First-principles data

With PBE, we obtain for Hf3ZrCo2 in Fd-3m an a of 12.06 angstrom. Calculations on GeSi5 in Pmma (-1.6% uniaxial strain along [010]) with r²SCAN yield an a of 11.63 angstrom, a length of lattice vector b of 3.810 angstrom, a cell parameter along the c axis of 5.498 angstrom, a density of 2.905 g cm⁻³, a mean distance to the closest neighbouring atom of 2.353 angstrom and a shortest Si–neighbor distance in the first coordination shell of 2.346 angstrom. With PBE, we obtain for CsKNO8I in I-4m2, tetragonal an a of 5.835 angstrom, a cell parameter along the c axis of 13.78 angstrom, a density of 3.121 g cm⁻³ and a mean distance to the closest neighbouring atom of 1.818 angstrom. Calculations on Ni6AuCu2Sn3 in Immm, orthorhombic (-2% biaxial strain parallel to (100)) with PBEsol yield an a of 4.107 angstrom, a length of lattice vector b of 6.443 angstrom, a cell parameter along the c axis of 11.84 angstrom, a density of 10.94 g cm⁻³, a mean distance to the closest neighbouring atom of 2.508 angstrom and a shortest Cu–neighbor distance in the first coordination shell of 2.500 angstrom. Calculations on In4AsN3 in Cm, monoclinic with r²SCAN yield an a of 13.79 angstrom, a length of lattice vector b of 3.711 angstrom, a cell parameter along the c axis of 6.466 angstrom, a density of 6.507 g cm⁻³, a mean distance to the closest neighbouring atom of 2.236 angstrom and a β angle of the conventional unit cell of 117.2 degrees. Calculations on Cs2CuAlI6 in P4/mmm, tetragonal with PBE yield an a of 5.732 angstrom, a cell parameter along the c axis of 11.92 angstrom, a density of 4.737 g cm⁻³ and a mean distance to the closest neighbouring atom of 3.056 angstrom. Calculations on HfWMo2N4 in P2/m (at 8 GPa) with PBE yield an a of 4.953 angstrom, a length of lattice vector b of 2.896 angstrom, a cell parameter along the c axis of 5.746 angstrom, a density of 12.30 g cm⁻³, a mean distance to the closest neighbouring atom of 2.182 angstrom and a shortest N–neighbor distance in the first coordination shell of 2.165 angstrom. Calculations on stephanite (Ag5SbS4) with PBEsol yield an a of 7.689 angstrom, a length of lattice vector b of 12.13 angstrom, a cell parameter along the c axis of 8.560 angstrom, a density of 6.565 g cm⁻³ and a mean distance to the closest neighbouring atom of 2.474 angstrom. Experimentally, it has a = 7.84, b = 12.47, c = 8.54 Å (diffraction, on the paper's own axes) and a density of 6.2 g/cm³ (stephanite). Calculations on In4BP5 in Cm, monoclinic (+2% biaxial strain parallel to (001)) with r²SCAN yield an a of 13.38 angstrom, a length of lattice vector b of 4.039 angstrom, a cell parameter along the c axis of 9.755 angstrom, a density of 4.526 g cm⁻³, a mean distance to the closest neighbouring atom of 2.345 angstrom and a shortest In–neighbor distance in the first coordination shell of 2.529 angstrom. With PBEsol, we obtain for LaYS3 in P3m1, trigonal an a of 4.490 angstrom, a cell parameter along the c axis of 6.878 angstrom, a density of 4.481 g cm⁻³, a mean distance to the closest neighbouring atom of 2.761 angstrom, a shortest Y–neighbor distance in the first coordination shell of 2.663 angstrom and a d_max from Y to its first coordination shell of 2.673 angstrom. Calculations on HfZr5N6 in Cm, monoclinic (-1.6% biaxial strain parallel to (001)) with PBEsol yield an a of 11.96 angstrom, a length of lattice vector b of 3.107 angstrom, a cell parameter along the c axis of 7.790 angstrom, a density of 8.661 g cm⁻³, a mean distance to the closest neighbouring atom of 2.234 angstrom and a shortest Zr–neighbor distance in the first coordination shell of 2.235 angstrom. Calculations on Mg2SSe in P3m1 (at 1 GPa) with PBE yield an a of 4.125 angstrom, a cell parameter along the c axis of 6.632 angstrom, a density of 2.713 g cm⁻³, a mean distance to the closest neighbouring atom of 2.483 angstrom, a shortest Se–neighbor distance in the first coordination shell of 2.544 angstrom and a d_max from Se to its first coordination shell of 2.585 angstrom. With r²SCAN, we obtain for TaNbW2C2N2 in Pmm2, orthorhombic an a of 2.859 angstrom, a length of lattice vector b of 2.936 angstrom, a cell parameter along the c axis of 10.16 angstrom, a density of 13.50 g cm⁻³, a mean distance to the closest neighbouring atom of 2.208 angstrom and a shortest Ta–neighbor distance in the first coordination shell of 2.192 angstrom. With LDA, we obtain for Ba2BiTaO6 in I4/m (+1.2% uniaxial strain along [001]) an a of 5.907 angstrom, a cell parameter along the c axis of 8.687 angstrom, a density of 8.332 g cm⁻³, a mean distance to the closest neighbouring atom of 2.159 angstrom, a shortest Ba–neighbor distance in the first coordination shell of 2.710 angstrom and a d_max from Ba to its first coordination shell of 2.959 angstrom. Calculations on Fe6BP in C2, monoclinic with PBE yield an a of 12.37 angstrom, a length of lattice vector b of 4.290 angstrom, a cell parameter along the c axis of 8.521 angstrom and a β angle of the conventional unit cell of 132.2 degrees. With PBEsol, we obtain for ordered Cd0.5Zn0.5Te in P3m1, trigonal an a of 4.424 angstrom, a cell parameter along the c axis of 7.326 angstrom, a density of 5.790 g cm⁻³ and a mean distance to the closest neighbouring atom of 2.681 angstrom.